DFT results

| Formula | Symmetry | Case | Theory | Remark | Result | experiment |
|---|---|---|---|---|---|---|
| ScAl2In | P4/mmm | - | PBE | - | average DOS within approximately ±0.4 eV of the Fermi level 0.379 states/eV per atom; mixing energy relative to ScAl3 and ScIn3 in the Pm-3m structure 55.40 meV/atom | - |
| LaRhSi3 | I4mm | - | PBEsol | - | ρ(300 K) 28.0 μΩ·cm | - |
| ordered Ta0.5Nb0.5W | F-43m | fixed TaW2Mo cell | r2SCAN | doubtful | ρ(300 K) 6.2 μΩ·cm | - |
| Ta3Ru2Al | P4/mmm | - | PBEsol | - | ρλ figure of merit for basal-plane transport 9.633 10⁻¹⁶ Ω m²; bulk resistivity × MFP, c direction 35.06 10⁻¹⁶ Ω m²; Poisson's ratio from the Hill-averaged bulk and shear moduli 0.314; isotropic aggregate VP 4.869 km s⁻¹; vt (polycrystal) 2.533 km s⁻¹; Debye temperature from elastic wave velocities 335.0 K | - |
| NaCl-type MgSe | - | +5.4% shear, axes [110] and [001] | PBE0@PBE | - | theoretical band gap Eg 3.08 eV | unstrained MgSe (zincblende, F-43m): band gap = 4.0 eV |
| ordered Sc0.5Ga0.5N | P3m1 | - | r2SCAN | - | volume per atom 13.0 Å³/atom | - |
| MgO | - | -1% biaxial strain parallel to (110) | rigid-ion Morse (force field) | - | elastic strain energy 2.058 meV/atom; average of the two in-plane principal stresses (tension taken as positive) -3.504 GPa | - |
| ordered Mo0.5W0.5N | P-6m2 | - | r2SCAN | - | volume per atom 10.2 Å³/atom | - |
| delta-Al3Ni2 | P-3m1 | at 2 GPa | EAM (force field) | - | volume per atom 13.2 Å³/atom | - |
| YInN2 | P-4m2 | - | PET-OMat-S+D3(BJ) (machine-learned potential) | - | lowest optical-branch frequency at the BZ center (negative for an imaginary mode) 128.8 cm^-1; directionally averaged lattice thermal conductivity κL at 300 K 41.12 W/mK; phonon thermal conductivity perpendicular to the c-axis at 300 K 47.33 W/mK; c-axis lattice thermal conductivity at 300 K 28.71 W/mK; orientation-averaged phonon thermal conductivity at 300 K for isotopically pure material 41.25 W/mK | - |
| hcp Mg | - | - | LDA | - | volume per atom 21.5 Å³/atom | volume = 23.24 Å³/atom (diffraction) |
| zinc-blende ZnS | F-43m | +0.8% biaxial strain parallel to (001) | GW (G₀W₀@PBE) | - | theoretical band gap Eg 3.31 eV | unstrained ZnS (F-43m): band gap = 3.7 eV (295 K, optical transmission) |